Crystal & Space group & Case & Theory & Static dielectric constant κ & observed \\
\hline
MgCdO2 & R-3m & - & PBEsol & 15.9 & - \\
CdBeSSe & Pmn2$_1$ & +1.6% biaxial strain in the (001) plane & r²SCAN & 9.2 & - \\
SrO & P63/mmc & started as P63/mmc & r²SCAN & 9.3 & SrO (Fm-3m): static permittivity 13.3 (273 K, dielectric measurement at 2 MHz) \\
Be2CuAlTe4 & I-42m & at 3 GPa & PBEsol & 9.9 & - \\